When alpha-SnO [P4/nmm] is calculated with rev-vdW-DF2, the volume per atom is 17.9 Å³ per atom. In experiments on it, the volume is 17.48 Å³/atom (diffraction).

We ran PBE on SnGe₂O₆ [C2, No. 5] ((010) biaxial strain, ε = -2%) and found that its volume per atom is 15.2 Å³ per atom.

When Li₂AuCl₃ [P3̄m1, No. 164] is calculated with PBE, the volume per atom is 19.0 Å³ per atom.

When In₂AlP₃ [I4̄m2, No. 119] is calculated with PBEsol, the volume per atom is 24.0 Å³ per atom.